PBEsol run on cubic Pt7Al (space group Fm-3m, #225) finished: lowest optical phonon frequency at Γ (imaginary shown as negative) = 49.29 1/cm, dimensionless electron–phonon coupling λ_el-ph = 0.416, electron mean free path (EMFP) at 300 K = 5.090 nm
TM run on orthorhombic NbRh (space group Cmmm, #65) finished: atomic volume = 16 Å^3/atom; vs expt.: NbRh (P4/mmm): volume = 15.38 Å³/atom (diffraction)